Simulation summary

Q: What does mBEEF give for BaCdSn (P63/mmc)?
A: The cell volume per atom is 34.7 A^3/atom.

Task: estimate the SevenNet-0 (machine-learned potential) result for Mo3Rh2Pt (P4/mmm).
Answer: formation energy per atom -0.31 eV atom⁻¹

Task: estimate the GGA-PBEsol result for CaHf2Pt3 (P4/mmm).
Answer: basal-plane ρλ 9.511 10⁻¹⁶ Ω m², ρλ along the c-axis 20.08 10⁻¹⁶ Ω m², Voigt-Reuss-Hill Poisson ratio ν_VRH 0.363, longitudinal acoustic velocity (polycrystalline average) 3.460 km s⁻¹, aggregate shear-wave velocity VS 1.604 km s⁻¹ and Debye temperature ΘD from the average sound velocity 200.6 K

Task: estimate the r2SCAN+D3(BJ) result for TaAgAl (I4mm).
Answer: formation energy per atom -0.05 eV atom⁻¹

Q: What does HSE06 hybrid DFT give for NaAgCdSiTe4 (I-4)?
A: The calculated minimum direct band gap is 1.973 eV.

Q: What does DD-RSH-CAM give for Ag3SO4F (P-43m) (-1% uniaxial strain along [110])?
A: The calculated minimum direct band gap is 6.041 eV.

Task: estimate the r2SCAN meta-GGA result for NiBi2 (C2/m) (under 0.5 GPa).
Answer: min. optical phonon freq. at Γ (imag. as negative) 52.89 cm-1

Task: estimate the r2SCANh result for Lu2S2Te (P-3m1).
Answer: calculated minimum direct band gap 3.162 eV

Q: What does rVV10 give for CdSnS3 (R-3)?
A: The compression modulus is 61 GPa.

Q: What does LAK give for Sc3S2 (R-3m)?
A: The density of states within about 0.2 eV of the Fermi energy is 0.775 states/eV per atom.

Q: What does GGA-PBEsol give for Mn2CoSn (F-43m) (-1% biaxial strain parallel to (111)) (remark: doubtful: a reported test of magnetic order or of stability may not show what is said of it)?
A: The net spin moment is 0.75 Bohr magnetons per atom.
In experiments on unstrained Mn2CoSn (F-43m), the saturation moment per atom is 0.745 μB (polycrystal, 5 K, SQUID).

Q: What does GGA-PBEsol give for CsCl-type CaPd (Pm-3m)?
A: The compression modulus is 64 GPa.